Simulation summary

Crystal	Space group	System	Method	Volume [Å³ per atom]	observed
LaNi<sub>2</sub>Al<sub>5</sub>	Immm	-	DFT-PBEsol	16.8	-
MgCdZn<sub>3</sub>Se<sub>5</sub>	Imm2	-	DFT-HSE06	24.8	-
GeBi4S7	Cm	-	r2SCAN+rVV10	24.8	-
Al<sub>2</sub>TaC<sub>2</sub>	Immm	-	DFT-r2SCAN	11.9	-
TbOF	Cmme	-	DFT-PBEsol	11.8	-
Hf<sub>3</sub>Zr<sub>3</sub>PdSb<sub>2</sub>	P-62m	under biaxial strain of +1.5% in the (0001) plane	DFT-PBEsol	21.3	-
Li<sub>2</sub>CrBr<sub>4</sub>	C2/m	-	DFT-PBEsol	22.7	-
Ti<sub>5</sub>Co<sub>4</sub>Ag	P4/mmm	uniaxially strained by +0.5% along [110]	PET-OMat-S (machine-learned potential)	14.1	-
V<sub>2</sub>Ti<sub>2</sub>O<sub>7</sub>	Fd-3m	-	DFT-r2SCAN	10.2	-
Ti3Ru2Pt	P4/mmm	-	DFT-PBEsol	14.5	-
KPH	P1	uniaxially strained by -1.5% along [100]	PET-OMat-S (machine-learned potential)	26.1	-
Al<sub>2</sub>Se<sub>3</sub> (dialuminum triselenide)	Pna2<sub>1</sub>	uniaxially strained by -0.8% along [100]	DFT-PBEsol	21.4	unstrained Al2Se3 (Cc): volume 24.63 Å³/atom (diffraction)
MgCd<sub>4</sub>S<sub>4</sub>Te	R3m	uniaxially strained by +1.2% along [0001]	DFT-HSE06	26.8	-
Mg<sub>4</sub>Sn<sub>3</sub>S<sub>7</sub>	Imm2	under 0.5 GPa pressure	DFT-r2SCAN	20.8	-
NbO2	I41/amd	-	mBEEF	11.7	NbO2 (I41/a): volume 11.69 Å³/atom (diffraction)
CoAuIn	Imma	-	DFT-PBEsol	18.0	-
AuCd5	P21/m	-	DFT-r2SCAN	21.0	-
SnH<sub>2</sub>F<sub>2</sub>	C2/c	-	rev-vdW-DF2	13.7	-
Au6In5	C2/m	-4.5% uniaxial strain along [100]	SevenNet-l3i5 (machine-learned potential)	22.1	-
Ag<sub>6</sub>TaNbS<sub>8</sub>	P-4m2	-	DFT-r2SCAN	27.8	-
LiHf2Cl6	P-31m	-	DFT-PBEsol	21.0	-
TiVCN	R3m	-	SevenNet-0 (machine-learned potential)	9.4	-
ZrPd<sub>2</sub>Ge<sub>3</sub>	I4/mmm	-	DFT-r2SCAN	17.6	-
Ni<sub>2</sub>Ge (dinickel germanide)	P6<sub>3</sub>/mmc	-	DFT-r2SCAN	11.5	-
ScCu<sub>2</sub>O<sub>4</sub>	I4<sub>1</sub>/a	-	SevenNet-l3i5 (machine-learned potential)	10.2	-
TmCuGe	P63mc	-	DFT-PBEsol	18.3	-
SnGe<sub>4</sub>Si<sub>7</sub>	P3m1	under biaxial strain of +1.5% in the (0001) plane	vdW-DF2	24.7	-
Zn<sub>2</sub>Cd<sub>2</sub>SSe<sub>2</sub>Te	Amm2	-	DFT-PBEsol	25.6	-
Zr<sub>8</sub>NiPdGa<sub>2</sub>	P422	-	DFT-HSE06	19.8	-
CrSn<sub>3</sub>	I4/mmm	-	DFT-r2SCAN	23.9	-
Pb<sub>2</sub>Ge<sub>5</sub>SeTe<sub>6</sub>	R3m	-	MACE-MPA-0 (machine-learned potential)	29.8	-
C<sub>10</sub>H<sub>2</sub>Cl<sub>2</sub>O<sub>2</sub>S<sub>2</sub>	P2<sub>1</sub>/c	under 8 GPa pressure	PET-OMat-S+D3(BJ) (machine-learned potential)	10.7	C10H2Cl2O2S2 (P21/c) at ambient pressure: volume 14.55 Å³/atom (100 K, diffraction)